First-principles data

Calculations on Nb₂V₂Pt in P2/c (superlattice with a 2 + 2 repeat) with DFT-r2SCAN yield an average DOS within approximately ±0.4 eV of the Fermi level of 1.035 states/eV per atom.
With DFT-r2SCAN, we obtain for D022 NbAl₃ in I4/mmm a volume of 15.8 A^3/atom.
Calculations on NaAgCdSeS in P3m1 (superlattice with a 3 + 3 repeat) with PET-OMAD-S (machine-learned potential) yield an E_form of -0.58 eV atom⁻¹.
Calculations on BaSi₂ in P6/mmm with PET-OMAD-S (machine-learned potential) yield a B0 of 50 GPa. When BaSi2 (Pnma) is measured, the bulk modulus is 27.94 GPa (powder, high-pressure X-ray diffraction).
Calculations on Cs2Cd2SbBi in P4mm with LAK (remark: doubtful: it includes the strain energy of another functional's geometry) yield an E_form of -0.45 eV atom⁻¹.
With DFT-PBEsol, we obtain for Cs₂MoBr₆ in P3̄m1 an E_form of -1.30 eV atom⁻¹.
Calculations on MoWAg2CuAl3 in P4mm (1 + 1 superlattice) with EAM (force field) yield an isotropic shear modulus μ (Hill approximation) of 33.11 GPa, an isotropic Young's modulus in the Voigt–Reuss–Hill (VRH) scheme of 89.05 GPa, a C11 of 120.1 GPa, a C12 of 91.56 GPa, a C13 of 80.54 GPa and a C33 of 116.6 GPa.
With rev-vdW-DF2, we obtain for ZrSeTe in P3̄m1 a volume of 27.7 A^3/atom.